DFT results

Compound	Symmetry	Case	expt.	Functional	Minimum direct G0W0 band gap (r2SCAN starting point) [eV]	Energy of the minimum direct gap above E<sub>g</sub> in r²SCAN-based G₀W₀ [eV]
skippenite (Bi<sub>2</sub>TeSe<sub>2</sub>)	R-3m, no. 166	start: r²SCAN	Bi2TeSe2 (alloy, R-3m): band gap = 0.25 eV (ARPES at 10-80 K)	G0W0 from r2SCAN	1.16	0.00
Ba<sub>2</sub>CaPd<sub>3</sub>O<sub>6</sub>	Fmmm, no. 69	-	-	G0W0 from r2SCAN	3.14	0.04
La<sub>3</sub>BiO<sub>6</sub>	R-3, no. 148	start: r²SCAN	-	G0W0 from r2SCAN	4.56	0.11
Ga<sub>2</sub>AlAsSe<sub>3</sub>	P1, no. 1	start: r²SCAN	-	G0W0 from r2SCAN	2.37	0.02
ZnGaAlS<sub>4</sub>	I-4, no. 82	start: r²SCAN	-	G0W0 from r2SCAN	4.62	0.00
NaCa<sub>4</sub>B<sub>3</sub>N<sub>6</sub>	Im-3m, no. 229	start: r²SCAN	-	G0W0 from r2SCAN	4.67	0.69
ZnTiF<sub>6</sub>	R-3, no. 148	start: r²SCAN	-	G0W0 from r2SCAN	8.46	0.03
S<sub>8</sub>O	Pca2<sub>1</sub>, no. 29	start: r²SCAN	-	G0W0 from r2SCAN	4.04	0.12